DFT results

TlP2ON3 [Ima2]; r²SCAN; average volume per atom: 13.4 Å³/atom
ThRhH6 [F-43m]; r²SCAN; average volume per atom: 10.7 Å³/atom
SrLa2O4 [Pnma]; r²SCAN; average volume per atom: 16.7 Å³/atom
Hf3Hg2B4 [P-6m2]; r2SCAN+rVV10; average volume per atom: 13.8 Å³/atom
Ca2PCl [R-3m]; r²SCAN; average volume per atom: 25.4 Å³/atom
strontium tellurite [Cc], without spin polarization; r²SCAN; average volume per atom: 17.6 Å³/atom [expt.: SrTeO3 (C2): volume = 17.89 Å³/atom (295 K, diffraction)]
lithium indium disulfide [Pmc21]; r²SCAN; average volume per atom: 22.8 Å³/atom [expt.: LiInS2 (Pna21): volume = 22.43 Å³/atom (diffraction)]
Hg2SrNa [P4/nmm]; r²SCAN; average volume per atom: 28.4 Å³/atom
ordered In0.5Al0.5O [I-42d]; HSE; average volume per atom: 15.0 Å³/atom
ThGaN [Cmcm]; r²SCAN; average volume per atom: 20.9 Å³/atom
Ba2CN2F2 [Fmm2]; r²SCAN; average volume per atom: 19.1 Å³/atom
Pt2PdFe3 [Cmmm]; r2SCAN+rVV10; average volume per atom: 13.7 Å³/atom